Computed values

DFT (r2SCAN) predicts that MnAs in P63/mmc (started as wurtzite) (remark: not the ground state) has an energy of formation of -0.33 eV per atom. Experimentally, MnAs (P63/mmc) has a formation enthalpy of -59.9 kJ/mol, or -0.3104 eV/atom (powder). PW91 gives TiCrCo4 in F-43m (-1.5% biaxial strain in the (001) plane) a density of states within about 0.2 eV of the Fermi level of 1.400 states/eV per atom, a spin polarisation near the Fermi level of -13.09 % and a largest spin moment on one atom of 2.727 μB. DFT (PBEsol) gives AsGaInSb in Pmm2 a longest distance from In to its first shell of neighbours of 2.776 Å. r2SCAN+D3(BJ) predicts that GaInSe2 in R3m (at 2 GPa) has a volume of 25.3 Å³ per atom. DFT (PBEsol) gives Cr2MnSb3 in P-3m1 (+0.5% (0001) biaxial strain) a strain normal to the (0001) plane of -0.349 %. DFT (PBE) predicts that hcp Ag (ε_[0001] = +0.5%, uniaxial) has a density of states within about 0.2 eV of the Fermi level of 0.294 states/eV per atom, an energy relative to the unstrained cell of 0.153 meV/atom and a uniaxial stress, positive in tension of 0.562 GPa. hybrid DFT (HSE06) gives InN2Sc in R-3m a theoretical smallest direct gap of 3.768 eV. HSE06@PBE predicts that AlB3N4 in P-6m2 has a theoretical band gap of 3.97 eV. AM05 predicts that AuCd2NiPb2 in F222 has a bulk modulus of 77 GPa. DFT (PBEsol) gives Al2PAs in P3m1 a volume of 21.7 Å³ per atom. rev-vdW-DF2 gives BrPW4 in P4mm a volume of 17.6 Å³ per atom. DFT (r2SCAN) predicts that AlO4P in I-4 (-2% (001) biaxial strain) has a lattice constant a of 4.897 Å, a lattice constant c of 7.453 Å, a density of 2.266 g/cm³, a mean distance to the nearest neighbour of 1.563 Å, a shortest distance from O to its first shell of neighbours of 1.528 Å and a longest distance from O to its first shell of neighbours of 1.528 Å. Experimentally, unstrained AlO4P (I-4) has a = 4.85, c = 6.6 Å (diffraction). Experimentally, unstrained AlO4P (berlinite, P3121) has a density of 2.64 g/cm³. PBEsol+D3(BJ) predicts that In7PAs6 in R3 has a theoretical band gap of 0.00 eV. DFT (PBEsol) predicts that As2BaMn2 in I4/mmm (-0.5% (001) biaxial strain) has a strain normal to the (001) plane of 0.490 %. DFT (LDA) predicts that InPt5Si in P4/mmm has a volume of 15.5 Å³ per atom. r2SCAN+D3(BJ) predicts that I4Sn in P-43m has a theoretical smallest direct gap of 1.316 eV. In experiments on I4Sn (Pa-3), the optical gap is 2.6 eV (film, UV-vis absorption). DFT (PBE) predicts that Ag4La3Sc in Im-3m has an energy of formation of -0.22 eV per atom. MACE-MPA-0 (machine-learned potential) predicts that As2LuRh2 in P4/nmm (remark: doubtful: it relaxed to a cell whose proportions differ from the given one's by over 8%) has a lowest optical phonon at the zone centre (negative if imaginary) of 44.29 cm⁻¹. AM05 gives La7Pd3 in P6_3mc a density of states within about 0.4 eV of the Fermi level of 1.224 states/eV per atom. DFT (PBEsol) gives hcp Mg a resistivity times mean free path, ρλ (along c) of 8.838 10⁻¹⁶ Ω m². DFT (PBEsol) gives β-N4Si3 (+1% (10-10) biaxial strain) a lattice constant c of 2.948 Å, a density of 3.113 g/cm³, a mean distance to the nearest neighbour of 1.746 Å, a shortest distance from Si to its first shell of neighbours of 1.740 Å, a longest distance from Si to its first shell of neighbours of 1.757 Å and a strain normal to the (10-10) plane of -0.759 %. Measurements on unstrained N4Si3 (β (hP14), P63/m) find a = 7.608, c = 2.911 Å. Measurements on unstrained N4Si3 (β, P63/m) find a density of 3.2 g/cm³ (whisker). DFT (PBEsol) gives B2 NiGa in Pm-3m a density of states within about 0.2 eV of the Fermi level of 0.458 states/eV per atom and a mean Fermi velocity of 6.661 10⁵ m/s. DFT (PBE) predicts that BaO6PbTi2 in Pmm2 (-1.5% (100) biaxial strain) has a volume of 13.7 Å³ per atom. LAK gives HfNb3Si8 in C222 (remark: doubtful: it includes the strain energy of another functional's geometry) an energy of formation of -0.41 eV per atom. LAK predicts that a 2D sheet of SnTe2Zn (biaxial strain ε∥ = +3%) (remark: doubtful) has an ionization potential of 5.90 eV. DFT (PBEsol) gives YNi2B2Si in I4/mmm a density of states within about 0.2 eV of the Fermi level of 0.342 states/eV per atom, a Drude plasma energy (mean over directions) of 4.737 eV, a Drude plasma energy (in the basal plane) of 4.789 eV, a Drude plasma energy (along c) of 4.630 eV, a resistivity times mean free path, ρλ (mean over directions) of 12.77 10⁻¹⁶ Ω m² and a resistivity times mean free path, ρλ (in the basal plane) of 12.62 10⁻¹⁶ Ω m². PBE+D3(BJ) predicts that Mo3S8Ti in P-6m2 (-2% (0001) biaxial strain) (remark: doubtful: the average over energy may be far from the value at the Fermi level itself, and can even change the other way) has a density of states within about 0.4 eV of the Fermi level of 0.140 states/eV per atom. DFT (PBEsol) predicts that Hf2O8TiZr in I-42m (ε_[110] = -1%, uniaxial) has a volume of 10.8 Å³ per atom. WC predicts that calcite CaCO3 in R-3c (+0.75% shear strain between [1-100] and [0001]) (remark: doubtful) has a mean electron mass of 2.15 electron masses. DFT (r2SCAN) gives AlN6Sc5 in C2/m a density of 4.232 g/cm³, a mean distance to the nearest neighbour of 2.184 Å, a lattice constant a of 13.71 Å, a lattice constant b of 3.144 Å, a lattice constant c of 6.279 Å and a β of the conventional cell of 103.2 °. GFN1-xTB (tight binding) gives a 2D sheet of S2W (uniaxial strain εyy = +3.2%, y in-plane and ⊥ shortest lattice vector) a lowest optical phonon at the zone centre (negative if imaginary) of 297.7 cm⁻¹. DFT (PBEsol) predicts that GeSiTi2 in P2/m (+3% (001) biaxial strain) has a longest distance from Si to its first shell of neighbours of 2.938 Å and a strain normal to the (001) plane of -2.045 %.